Calculated properties

* Sc3Ir2Ni [P-3m1], Co substituting for Ir (site 2 of 3), 1 in 12: PBEsol density of states within about 0.4 eV of the Fermi level 0.500 states/eV per atom
* Mg-Au-In compound Mg3Au2In [Pmc2_1]: PBEsol density of states within about 0.4 eV of the Fermi level 0.291 states/eV per atom
* Fe-Ir-Co compound Fe2IrCo5 [I4/mmm]: r²SCAN+rVV10 density of states within about 0.4 eV of the Fermi level 0.669 states/eV per atom, spin polarisation near the Fermi level -62.87 %, largest spin moment on one atom 2.997 μB
* gold indium bismuth antimonide Au3InBiSb [Amm2]: PBEsol density of states within about 0.4 eV of the Fermi level 0.360 states/eV per atom, energy of mixing from Au3InBi2 and Au3InSb2 in the Cmcm structure 1.762 meV/atom
* barium calcium iron oxide Ba2CaFeO6 [Fm-3m], neutral O monovacancy (VO), calculated in a cell of 30 atoms: PBEsol density of states within about 0.4 eV of the Fermi level 0.455 states/eV per atom, spin polarisation near the Fermi level -16.01 %, net spin moment of the cell 9.999 μB, largest spin moment on one atom 2.225 μB
* Ta-Co-Cu compound TaCo4Cu [F-43m]: r2SCAN density of states within about 0.4 eV of the Fermi level 0.935 states/eV per atom, spin polarisation near the Fermi level -51.17 %, largest spin moment on one atom 1.669 μB
* ordered Mg2.5Zn0.5Ag [Pbam], Li-for-Zn substitution (LiZn), sublattice concentration 1/4: PBEsol density of states within about 0.4 eV of the Fermi level 0.297 states/eV per atom
* titanium platinum phosphide TiPt5P [P4/mmm], Hf-for-Ti substitution (HfTi), sublattice concentration 1/4: LDA density of states within about 0.4 eV of the Fermi level 0.585 states/eV per atom
* Pt-Pd-Al compound Pt4Pd3Al [I4/mmm], neutral Al-on-Pd antisite defect (AlPd) (next to 4 Pd and 8 Pt), calculated in a cell of 32 atoms: rev-vdW-DF2 density of states within about 0.4 eV of the Fermi level 0.840 states/eV per atom
* LaRhPd2Al4 [R-3m], neutral La vacancy, 32-atom cell: SG4 density of states within about 0.4 eV of the Fermi level 0.466 states/eV per atom
* Pd-Sn-Bi compound Pd12Sn3Bi [P4/mmm], neutral Pd-on-Sn antisite defect (PdSn) (site 2 of 2), calculated in a cell of 32 atoms: r²SCAN+SOC density of states within about 0.4 eV of the Fermi level 0.566 states/eV per atom
* zirconium niobium nitride ZrNb3N4 [P-6m2], neutral Nb monovacancy (VNb) (site 1 of 2), calculated in a cell of 32 atoms: PBEsol density of states within about 0.4 eV of the Fermi level 0.310 states/eV per atom
* Ag-Cu-Al compound Ag3Cu2Al3 [R3m], Hg-for-Al substitution (HgAl) (next to 9 Al and 3 Cu), sublattice concentration 1/12: rMS-RPBEl density of states within about 0.4 eV of the Fermi level 0.277 states/eV per atom
* lanthanum palladium copper germanide La2PdCu3Ge4 [P-4m2], neutral Cu-on-La antisite defect (CuLa), calculated in a cell of 30 atoms: r²SCAN+SOC density of states within about 0.4 eV of the Fermi level 0.426 states/eV per atom
* Sc-Ag-Al compound Sc4AgAl3 [Pmmm]: HSE12s density of states within about 0.4 eV of the Fermi level 0.493 states/eV per atom
* Pt2PdCu3 [P4/mmm], neutral Pd-on-Cu antisite (next to 4 Cu and 8 Pt), 54-atom cell: HSE06 density of states within about 0.4 eV of the Fermi level 0.491 states/eV per atom
* La-In-Sn compound LaIn2Sn [P4/mmm]: PBEsol density of states within about 0.4 eV of the Fermi level 0.504 states/eV per atom
* Ti-Nb-Mo compound TiNbMo [P3m1], Ta-for-Mo substitution (TaMo), sublattice concentration 1/9: PBEsol density of states within about 0.4 eV of the Fermi level 1.173 states/eV per atom
* Fe2AlB2 MAB phase: PBEsol density of states within about 0.4 eV of the Fermi level 0.493 states/eV per atom, spin polarisation near the Fermi level -6.06 %, largest spin moment on one atom 1.202 μB [measured: ordered moment = 1.4 μB (orthorhombic AlFe2B2 type, for Fe, neutron powder diffraction)]
* HfNb5C3N3 [P3m1], neutral N monovacancy (VN) (site 1 of 3), calculated in a cell of 48 atoms: r2SCAN density of states within about 0.4 eV of the Fermi level 0.361 states/eV per atom
* Mg-Ir-Ag compound Mg6Ir2Ag [P-3m1], Al-for-Mg substitution (AlMg) (next to 4 Ir and 10 Mg), sublattice concentration 1/24: rev-vdW-DF2 density of states within about 0.4 eV of the Fermi level 0.393 states/eV per atom
* platinum palladium telluride PtPd3Te8 [P-3m1], S-for-Te substitution (STe) (site 4 of 4), with 4.17% sulfur: PBEsol density of states within about 0.4 eV of the Fermi level 0.446 states/eV per atom
* L12 TiPd3 [Pm-3m], Li-for-Pd substitution (LiPd), sublattice concentration 1/24: PBEsol density of states within about 0.4 eV of the Fermi level 0.971 states/eV per atom
* lithium manganese arsenide LiMnAs [P4/nmm], neutral Mn-on-Li antisite defect (MnLi), calculated in a cell of 24 atoms: PBEsol density of states within about 0.4 eV of the Fermi level 0.401 states/eV per atom, spin polarisation near the Fermi level -19.55 %, net spin moment of the cell 4.067 μB, largest spin moment on one atom 3.571 μB